{"compound": "Mg7Se6Te", "space_group": "R3m, #160", "method": "r2SCAN", "theoretical Eg^dir [eV]": 2.099}
{"compound": "La2Ir4GeSn3", "space_group": "P-4m2, #115", "method": "PET-MAD-S 1.6 (machine-learned potential)", "lowest zone-center optical phonon frequency (negative if imaginary) [cm⁻¹]": 29.88}
{"compound": "Mo15Sn2Se19", "space_group": "R-3c, #167", "system": "-2% biaxial strain in the (0001) plane", "method": "r2SCAN", "remark": "without LO-TO splitting", "ω_max(Γ) [cm⁻¹]": 312}
{"compound": "V2ClI5", "space_group": "Amm2, #38", "method": "r2SCAN+rVV10", "average DOS within approximately ±0.2 eV of the Fermi level [states/eV per atom]": 0.605, "spin polarisation near the Fermi level [%]": 99.82, "max. atomic spin moment ms [Bohr magnetons]": 2.027}
{"compound": "LaFe2Ge", "space_group": "P6_3/mmc, #194", "method": "HSE06", "remark": "doubtful: the cell isn't fully relaxed", "isotropic aggregate VS [km/s]": 2.489, "ΘD (elastic) [K]": 298.8}
{"compound": "MgCrGaO4", "space_group": "Imma", "method": "BEEF-vdW", "remark": "not the ground state", "net spin moment [μ_B/atom]": 0.43}
{"compound": "Ge2SeTe", "space_group": "R3m, #160", "system": "R3m order with 55% unlike pairs", "method": "rev-vdW-DF2", "formation enthalpy [eV per atom]": -0.12}
{"compound": "VCoSb", "space_group": "F-43m, #216", "system": "spins parallel", "method": "MGGAC", "net spin moment [μ_B/atom]": 0.33, "measured": "VCoSb (C1_b half-Heusler, F-43m): saturation moment per atom = 0.06 μB"}
{"compound": "Cd5OS4", "space_group": "I-4m2, #119", "method": "HSE06", "theoretical band-gap energy [eV]": 1.75}
{"compound": "Ti2MoNi", "space_group": "P4/mmm, #123", "system": "on the lattice of Ti2MoPd", "method": "EAM (force field)", "c44 [GPa]": 68.15, "Poisson's ratio (Hill)": 0.304, "aggregate compressional wave velocity VP [km/s]": 5.266, "isotropic aggregate VS [km/s]": 2.794, "ΘD (elastic) [K]": 364.1}
{"compound": "CaPdPb4", "space_group": "Cmcm, #63", "method": "LDA", "theoretical band-gap energy [eV]": 0.00}
{"compound": "Ti6O", "space_group": "P-31m", "method": "r2SCAN", "cell volume per atom [A^3/atom]": 15.2, "measured": "volume = 15.43 Å³/atom (diffraction)"}